compound & symmetry & case & expt. & functional & remark & result \\
\hline
K1 Li2 Rb1 Te4 Zr1 & P2, #3 & - & - & hybrid DFT (HSE06) & - & ΔEf -1.16 eV atom⁻¹ \\
KAgTe (potassium silver telluride) & P4/nmm, #129 & - & - & DFT (LDA) & - & atomic volume 27.8 Å³/atom \\
Zr2Sn3S10 (zirconium tin sulfide) & P-3m1, #164 & - & - & HISS & - & computed electronic band gap 2.17 eV \\
AuIrTe2 & R-3m & - & - & DFT-PBEsol & doubtful: two programs disagree under PBEsol & ΔEf 0.00 eV atom⁻¹ \\
Ni4W & I4/m & - & volume 11.67 Å³/atom (diffraction) & GAM & - & atomic volume 11.6 Å³/atom \\
LaScPt2Zn intermetallic & I-4m2, #119 & (001) biaxial strain, ε = +1.5% & - & DFT-PBEsol & without LO-TO splitting & highest phonon wavenumber at q = 0 (without LO–TO splitting) 243 1/cm \\
Sc4Al3GaO12 & P-1 & - & - & DFT-PBEsol & - & polycrystalline transverse sound velocity 4.946 km/s; θD^el 776.0 K \\
Al3 B1 P4 & Pmm2, #25 & - & - & DFT (LDA) & - & ΔEf -0.45 eV atom⁻¹ \\
TaTi3Ge2 (tantalum titanium germanide) & I4mm, #107 & - & - & DFT (r2SCAN) & - & atomic volume 16.1 Å³/atom \\
Ti2HfC (titanium hafnium carbide) & P63/mmc, #194 & - & - & PET-OMAD-S (machine-learned potential) & - & atomic volume 15.0 Å³/atom \\
ordered KLaS0.5Se1.5 & P3m1, #156 & - & - & SevenNet-0+D3(BJ) (machine-learned potential) & - & GH 18.09 GPa; E_Hill 46.66 GPa; stiffness matrix element C11 62.94 GPa; stiffness matrix element C12 26.37 GPa; stiffness matrix element C13 24.62 GPa; stiffness matrix element C33 56.76 GPa \\
ordered K0.5Na0.5TlI2 & P2/m, #10 & -3% strain applied along the [100] axis & - & evGW@r²SCAN & - & computed Eg (direct) 4.859 eV \\
α-PbO2-type GeO2 & Pbcn, #60 & - & GeO2 (P42/mnm): volume 9.26 Å³/atom (diffraction) & DFT-PBEsol & - & atomic volume 9.2 Å³/atom \\
YNiMnZn & R3m & - & - & DFT-PBEsol & - & incompressibility 86 GPa \\
B1 Cu2 In1 Se4 & I-4, #82 & - & - & PET-MAD-S 1.6 (machine-learned potential) & - & incompressibility 70 GPa \\
Ti2Ni intermetallic & I4/mmm, #139 & cell parameters taken from Ti2Au & - & SCAN & - & density of electronic states g(E) within roughly 0.2 eV on either side of the Fermi level 0.974 states/eV per atom; average Fermi velocity 3.081 10⁵ m/s \\
B2 Ba1 Ca1 O6 Sr1 & Cm, #8 & - & - & DFT (r2SCAN) & - & ΔEf -3.10 eV atom⁻¹ \\
Na3Ag3Sb2 (sodium silver antimonide) & R-3m, #166 & - & - & PET-OMat-S+D3(BJ) (machine-learned potential) & - & stiffness matrix element C44 9.60 GPa; Poisson's ratio (Hill) 0.332; polycrystalline longitudinal sound velocity 3.001 km/s; polycrystalline transverse sound velocity 1.504 km/s; θD^el 173.2 K \\
Al1 Bi2 Ga2 P1 & I-4m2, #119 & - & - & DFT (LDA) & - & density of electronic states g(E) within roughly 0.2 eV on either side of the Fermi level 0.062 states/eV per atom; GH 30.22 GPa; E_Hill 76.83 GPa; stiffness matrix element C11 100.5 GPa; stiffness matrix element C12 26.31 GPa; stiffness matrix element C13 40.80 GPa \\
ordered In0.5Al0.5Te & Cm, #8 & - & - & r²SCAN+rVV10 & - & min. optical phonon freq. at Γ (imag. as negative) 14.07 1/cm \\
As3 Ga2 In2 N1 & R3m, #160 & - & - & DFT-PBEsol & - & atomic volume 22.4 Å³/atom \\
LaAuAs (lanthanum gold arsenide) & P63/mmc, #194 & - & - & WC & - & computed electronic band gap 0.00 eV \\
BaCdW2O8 & I-4m2 & - & - & PET-OMAD-S (machine-learned potential) & - & atomic volume 16.8 Å³/atom \\
BaPbNb2O6 (barium lead niobium oxide) & Fm-3m, #225 & at 7.5 GPa & - & AM05 & - & computed electronic band gap 0.00 eV \\